Calculated properties

Formula	System	Method	Remark	Maximum zone-center phonon frequency (no LO-TO splitting) [cm⁻¹]	lab value
2H-GaP	+1.5% (112̄0) biaxial strain, out-of-plane dimension fixed	r2SCAN meta-GGA	without LO-TO splitting	358	unstrained GaP (zincblende, F-43m): highest zone-centre phonon 365 cm⁻¹ (quoted experimental phonon frequency)